We ran r²SCAN+rVV10 on ordered Hf₀.₇₅Zr₀.₂₅O₂ (Pmm2) and found that its volume is 11.0 Å³ per atom. We ran DFT-PBEsol on LuSc₅Ta₂O₁₄ (C2) ((001) biaxial strain, ε = +1.2%) and found that its volume is 11.8 Å³ per atom. We ran PBE+D3(BJ) on GaP (gallium(III) phosphide) (R3̄m) and found that its volume is 20.7 Å³ per atom. Measurements on GaP (F-43m) find a volume of 20.24 Å³/atom (diffraction). When Ti4AlN3 (P63/mmc) (-1.6% biaxial strain in the (0001) plane) is calculated with GFN1-xTB (tight binding), the volume is 10.1 Å³ per atom. Experiment gives unstrained Ti4AlN3 (P63/mmc) a volume of 11.33 Å³/atom (diffraction).